Computed values

Calculations on KAuTe (No. 194) with HSE06+D3 yield an energy of formation of -0.71 eV per atom. Calculations on MnTcO3 (R32) with HSE06 yield a volume of 11.2 Å³ per atom. Calculations on Tl₃LaBr₆ (No. 26) with PBE yield a volume of 36.2 Å³ per atom. Calculations on LiScTl (No. 187) with r²SCAN yield a volume of 20.6 Å³ per atom. Calculations on brownmillerite Sr₂MnAlO₅ with r2SCAN+U yield a theoretical least direct gap of 1.62 eV. With the RPA on formation and cohesion (on PBEsol's orbitals), we obtain for Mg₅I₂O₁₂ (No. 148) a formation energy by the RPA of -1.75 eV per atom and a cohesive energy by the RPA of 3.74 eV per atom. Calculations on Ti₂NiZnC₂ (No. 99) with r²SCAN yield a shear modulus of 113 GPa and a Young's modulus of 283 GPa. Calculations on Nb2Fe3Si (P63/mmc) with r²SCAN yield a density of 7.89 g/cm³, an energy above competing phases of -13 meV/atom, a cohesive energy of 5.60 eV/atom and a states at Fermi level of 0.94 per eV per atom. With PBE, we obtain for CrB-type VB (No. 63) a shear modulus of 233.7 GPa and a Young's modulus of 545 GPa. With r²SCAN, we obtain for NaLuMnSc₂F₁₂ (No. 143) a volume of 11.2 Å³ per atom. With r²SCAN, we obtain for CuNiO₂ (No. 15) a volume of 9.4 Å³ per atom. Calculations on KPdF₃ (No. 221) (transition: Néel) with r2SCAN linear response, Monte Carlo yield a Néel temperature by linear response of 818 K. Calculations on LuHf2TaO8 (P1) with r²SCAN yield a density of 10.00 g/cm³ and a cohesive energy of 7.61 eV/atom. Calculations on ThFe₂Ni₃ (No. 191) with r²SCAN yield a theoretical band gap of 0.00 eV. Measurements on CaAl2O4 (P21/c) find a volume of 12.76 Å³/atom (diffraction) and a formation enthalpy of -2323 kJ/mol (298 K). Calculations on CaAl₂O₄ (No. 11) (compare: mixture) with RPBE yield a volume in RPBE of 10.93 Å³ per atom and a formation energy in RPBE of -2.824 eV per atom. Calculations on Cs₄Cd₂TeSe₃ (No. 8) with HSE06, on r2SCAN+rVV10's cells yield a slope of the HSE06 band gap with pressure of 149 meV per GPa and a HSE06 gap's slope with the logarithm of the volume of -2.92 eV.